Computed values

crystal & symmetry & case & method & remark & V/N [Å³/atom] & experimental value \\
\hline
GeSi2C2Sn & P3m1 & - & PBEsol & - & 15 & - \\
NbMo7N8 & P3m1, No. 156 & -2% uniaxial strain along [0001] & SevenNet-l3i5 (machine-learned potential) & - & 10 & - \\
Cu2CoMnO4 & I-4m2, No. 119 & +1% biaxial strain in the (001) plane & PBEsol & - & 9 & - \\
Mn2FePtZn4 & Pmmm & -1% uniaxial strain along [100] & PBEsol & - & 13 & - \\
Cd2HgS3 & I-4m2, No. 119 & +1% biaxial strain in the (001) plane & PET-OMat-S+D3(BJ) (machine-learned potential) & - & 26 & - \\
Al3O4 & Imma, No. 74 & - & MACE-MPA-0 (machine-learned potential) & doubtful: it relaxed to a cell whose proportions differ from the given one's by over 8% & 10 & - \\
Hf3ZrO8 & Pmmm & - & PET-OMat-S (machine-learned potential) & - & 11 & - \\
CoNiGeSi & Pmc21 & -1% uniaxial strain along [001] & PET-MAD-S 1.6 (machine-learned potential) & - & 12 & - \\
PbSiS4 & P-4m2, No. 115 & - & r²SCAN+rVV10 & - & 24 & - \\
MnRu3 & Pmmm & - & rSCAN & doubtful & 14 & - \\
Al3InN4 & Cm, No. 8 & +1.5% uniaxial strain along [010] & PET-OMat-S (machine-learned potential) & - & 12 & - \\
PdNi3Ge2Si2 & Pm & at 10 GPa & PBE & - & 13 & - \\
K2AuInCl6 & Fm-3m & - & PBE & - & 30 & - \\
GeSi5C5Sn & P3m1 & - & PBE & - & 13 & - \\
rock-salt SnSe & Fm-3m & - & PET-OMat-S (machine-learned potential) & - & 28 & volume = 27.27 Å³/atom (diffraction) \\
β-tin telluride & - & +3% biaxial strain in the (001) plane & PBE & - & 35 & unstrained SnTe (Fm-3m): volume = 31.45 Å³/atom (diffraction) \\
Ga3Al3N5P & Cm, No. 8 & +3% biaxial strain in the (001) plane & PBEsol & - & 13 & - \\
Ga2AlN3 & P3m1, No. 156 & - & PW91 & - & 12 & - \\
PtNiSi2 & Pmc21, No. 26 & -4.5% uniaxial strain along [001] & PET-OMAD-S (machine-learned potential) & - & 13 & - \\
GeSc2SeTe3 & Imm2 & +1.6% uniaxial strain along [010] & r2SCAN & - & 28 & - \\
Ca4Bi2O & I4/mmm & -1.5% uniaxial strain along [001] & PBEsol & - & 26 & - \\
CuZr2 & I4/mmm & - & EAM (force field) & doubtful: it relaxed to a cell whose proportions differ from the given one's by over 8% & 18 & volume = 19.33 Å³/atom (diffraction) \\
Hg5S4Se & R3m, No. 160 & - & PBEsol & - & 26 & - \\
zinc-blende ZnS & - & +1.2% biaxial strain in the (001) plane & LDA & - & 19 & unstrained ZnS (F-43m): volume = 19.09 Å³/atom (diffraction) \\
PbSi7 & R3m, No. 160 & - & PBEsol & - & 22 & - \\
GdAsO3 & P21/c, No. 14 & - & PBE+U & - & 15 & - \\
Li2TaNbS6 & R3, No. 146 & +2% biaxial strain in the (0001) plane & PET-MAD-S 1.6 (machine-learned potential) & - & 20 & - \\
ZrWTi2N4 & P-3m1, No. 164 & - & PBEsol & - & 10 & - \\
2H-gallium antimonide & - & started as wurtzite & RPBE & - & 32 & - \\
In2GaYN4 & Pm, No. 6 & at 1.5 GPa & optB88-vdW & - & 15 & - \\
Sr2ZrHfO6 & P4/mbm & - & MACE-MPA-0 (machine-learned potential) & - & 14 & - \\
CdHgTe2 & R3m, No. 160 & - & PBE & - & 37 & - \\